We ran r2SCAN on Cd<sub>3</sub>SeTe<sub>2</sub> (P3m1, #156) (under uniaxial strain of -1% in the [0001] direction) and found that its V/N is 33.0 Å^3/atom.
We ran PBEsol on CdZn<sub>3</sub>S<sub>2</sub>Se<sub>2</sub> (P3m1, #156) and found that its V/N is 22.1 Å^3/atom.
When Pt<sub>2</sub>Ge (P6<sub>3</sub>/mmc, #194) (same cell size and shape as Co<sub>2</sub>Ge) is calculated with SCAN, the electronic DOS in a window of about ±0.2 eV centered on the Fermi energy is 0.371 states/eV per atom.
We ran rigid-ion Morse (force field) on strontium stannate (SrSnO<sub>3</sub>) (Imma, #74) and found that its V/N is 13.4 Å^3/atom. In the lab, SrSnO3 (Pnma) shows a volume of 13.07 Å³/atom (diffraction).